Q: What does HSE06 give for orthorhombic gallium ferrite (Pna2$_1$, no. 33)?
A: The largest site-resolved magnetic moment is 3.92 Bohr magnetons, the J$_s$ is 0.00 T and the ferromagnetic stabilization energy relative to the lowest competing magnetic order is -155 meV per magnetic atom.
Measurements on FeGaO3 (Pna21) find an ordered moment of 4.5 μB (Pc2_1n, for Fe, Fe2 site) and a saturation moment per atom of 0.09 μB (orthorhombic Pc2_1n, ceramic, 5 K, vibrating sample magnetometry).

Q: What does r²SCAN give for lithium gadolinium molybdate (LiGdMo$_2$O$_8$) (P2/c, no. 13) (remark: the magnetic order is undecided)?
A: The largest site-resolved magnetic moment is 6.84 Bohr magnetons, the J$_s$ is 0.00 T and the ferromagnetic stabilization energy relative to the lowest competing magnetic order is 0.0 meV per magnetic atom.

Q: What does r²SCAN+U give for Ni$_{16}$GaSn$_{15}$O$_{48}$ (R3, no. 146) (remark: the magnetic order is undecided)?
A: The largest site-resolved magnetic moment is 1.71 Bohr magnetons, the J$_s$ is 0.41 T, the magnitude of the spin polarisation P at the Fermi energy is 100 % and the ferromagnetic stabilization energy relative to the lowest competing magnetic order is 0.0 meV per magnetic atom.

Task: estimate the r²SCAN result for HfMn$_4$P$_2$ (P4$_2$/mnm, no. 136).
Answer: largest site-resolved magnetic moment 2.28 Bohr magnetons, J$_s$ 0.00 T, magnitude of the spin polarisation P at the Fermi energy 0.00 % and ferromagnetic stabilization energy relative to the lowest competing magnetic order -97 meV per magnetic atom

Q: What does r²SCAN give for SrIrTeO6 (P312) (remark: the magnetic order is undecided)?
A: The largest site-resolved magnetic moment is 0.46 Bohr magnetons, the J$_s$ is 0.00 T and the ferromagnetic stabilization energy relative to the lowest competing magnetic order is 0.0 meV per magnetic atom.

Task: estimate the r²SCAN result for Ni$_2$Se (Cmcm, no. 63) (remark: the magnetic order is undecided).
Answer: largest site-resolved magnetic moment 0.57 Bohr magnetons, J$_s$ 0.00 T, magnitude of the spin polarisation P at the Fermi energy 0.00 % and ferromagnetic stabilization energy relative to the lowest competing magnetic order -1 meV per magnetic atom

Task: estimate the r²SCAN result for Ba$_{16}$Zr$_3$Ti$_{12}$WO$_{48}$ (R3m, no. 160) (remark: the magnetic order is undecided).
Answer: largest site-resolved magnetic moment 0.44 Bohr magnetons and J$_s$ 0.02 T

Task: estimate the r²SCAN+rVV10 result for Mn$_2$TaSe$_6$ (C2/m, no. 12).
Answer: largest site-resolved magnetic moment 3.50 Bohr magnetons, J$_s$ 0.40 T, magnitude of the spin polarisation P at the Fermi energy 77 % and ferromagnetic stabilization energy relative to the lowest competing magnetic order 19 meV per magnetic atom

Q: What does r²SCAN give for MnFe$_2$Ga$_3$ (P4/mmm, no. 123)?
A: The largest site-resolved magnetic moment is 3.24 Bohr magnetons, the J$_s$ is 0.00 T, the magnitude of the spin polarisation P at the Fermi energy is 0.00 % and the ferromagnetic stabilization energy relative to the lowest competing magnetic order is -96 meV per magnetic atom.

Q: What does r²SCAN give for Ti$_2$NbO$_6$ (P$\bar{3}$1m, no. 162)?
A: The largest site-resolved magnetic moment is 0.25 Bohr magnetons, the J$_s$ is 0.12 T, the magnitude of the spin polarisation P at the Fermi energy is 92 % and the ferromagnetic stabilization energy relative to the lowest competing magnetic order is 11 meV per magnetic atom.

Task: estimate the r²SCAN+U result for Mn$_{16}$O$_{31}$F (Fmm2, no. 42) (remark: the magnetic order is undecided).
Answer: largest site-resolved magnetic moment 2.67 Bohr magnetons, J$_s$ 0.01 T, magnitude of the spin polarisation P at the Fermi energy 18 % and ferromagnetic stabilization energy relative to the lowest competing magnetic order -15 meV per magnetic atom

Task: estimate the r²SCAN result for Cr$_5$Al$_8$ (R3m, no. 160).
Answer: largest site-resolved magnetic moment 2.87 Bohr magnetons, J$_s$ 0.11 T and magnitude of the spin polarisation P at the Fermi energy 19 %

Task: estimate the r²SCAN+rVV10 result for InCrCl$_6$ (C2, no. 5).
Answer: largest site-resolved magnetic moment 2.69 Bohr magnetons, J$_s$ 0.00 T and ferromagnetic stabilization energy relative to the lowest competing magnetic order -2 meV per magnetic atom

Q: What does r²SCANh give for AlVW$_2$O$_8$ (P2/c, no. 13)?
A: The largest site-resolved magnetic moment is 1.51 Bohr magnetons, the J$_s$ is 0.00 T and the ferromagnetic stabilization energy relative to the lowest competing magnetic order is -1 meV per magnetic atom.

Q: What does r²SCAN+U+rVV10 give for Cu$_2$VO$_3$(PO$_4$) (Cm, no. 8)?
A: The largest site-resolved magnetic moment is 0.73 Bohr magnetons, the J$_s$ is 0.00 T and the ferromagnetic stabilization energy relative to the lowest competing magnetic order is -3 meV per magnetic atom.

Task: estimate the r²SCAN result for CuZn$_{15}$Hf$_{16}$O$_{48}$ (P1, no. 1) (remark: the magnetic order is undecided).
Answer: largest site-resolved magnetic moment 0.68 Bohr magnetons, J$_s$ 0.01 T and ferromagnetic stabilization energy relative to the lowest competing magnetic order 0.0 meV per magnetic atom

Task: estimate the r²SCAN result for Bi$_3$FeNb$_{12}$O$_{36}$ (P1, no. 1) (remark: the magnetic order is undecided).
Answer: largest site-resolved magnetic moment 3.77 Bohr magnetons, J$_s$ 0.09 T and ferromagnetic stabilization energy relative to the lowest competing magnetic order 0.0 meV per magnetic atom

Task: estimate the r²SCAN result for HfFe (Pm-3m).
Answer: largest site-resolved magnetic moment 0.92 Bohr magnetons, J$_s$ 0.00 T, magnitude of the spin polarisation P at the Fermi energy 0.00 % and ferromagnetic stabilization energy relative to the lowest competing magnetic order -14 meV per magnetic atom

Task: estimate the r²SCAN result for GdCo$_3$GaB (P6/mmm, no. 191).
Answer: largest site-resolved magnetic moment 7.21 Bohr magnetons, J$_s$ 0.84 T and magnitude of the spin polarisation P at the Fermi energy 36 %

Task: estimate the HSEsol result for Sr$_{24}$Hf$_3$ReO$_{32}$ (Pm$\bar{3}$m, no. 221) (remark: the magnetic order is undecided).
Answer: largest site-resolved magnetic moment 1.53 Bohr magnetons and J$_s$ 0.03 T

Task: estimate the r²SCAN result for NaU$_3$O$_8$ (P$\bar{6}$2m, no. 189).
Answer: largest site-resolved magnetic moment 0.89 Bohr magnetons, J$_s$ 0.00 T and ferromagnetic stabilization energy relative to the lowest competing magnetic order -12 meV per magnetic atom

Q: What does r²SCAN give for VNi2Ir (I4/mmm)?
A: The largest site-resolved magnetic moment is 0.49 Bohr magnetons, the J$_s$ is 0.31 T, the magnitude of the spin polarisation P at the Fermi energy is 40 % and the ferromagnetic stabilization energy relative to the lowest competing magnetic order is 10 meV per magnetic atom.

Q: What does r²SCAN give for Mn$_2$In$_2$Ge (P$\bar{3}$m1, no. 164)?
A: The largest site-resolved magnetic moment is 3.68 Bohr magnetons, the J$_s$ is 0.00 T, the magnitude of the spin polarisation P at the Fermi energy is 0.00 % and the ferromagnetic stabilization energy relative to the lowest competing magnetic order is -108 meV per magnetic atom.

Task: estimate the r²SCAN result for KBa$_7$W$_8$O$_{32}$ (I$\bar{4}$, no. 82) (remark: the magnetic order is undecided).
Answer: largest site-resolved magnetic moment 0.05 Bohr magnetons, J$_s$ 0.01 T, magnitude of the spin polarisation P at the Fermi energy 80 % and ferromagnetic stabilization energy relative to the lowest competing magnetic order 1 meV per magnetic atom